DFT results

LiMg6ScO8 (Fm-3m, #225); r2SCAN; mean atomic volume: 9.5 Å³ per atom
BaBi3 (C2/m, #12); r2SCAN; mean atomic volume: 38.4 Å³ per atom
scheelite-type LiBiF4; r2SCAN+rVV10; mean atomic volume: 12.8 Å³ per atom [measured: volume 13.25 Å³/atom (diffraction)]
Ti3Ni4Zn (R-3m, #166); r2SCAN; mean atomic volume: 12.9 Å³ per atom
Pb2CdBr6 (P-3, #147); r2SCAN+rVV10; mean atomic volume: 31.2 Å³ per atom
YTl2 (Cmmm, #65); r2SCAN; mean atomic volume: 26.7 Å³ per atom
Sr2Ru3O10 (C2/m); r2SCAN+rVV10; mean atomic volume: 13.0 Å³ per atom
La6TaO12 (R-3, #148); r2SCAN; mean atomic volume: 16.1 Å³ per atom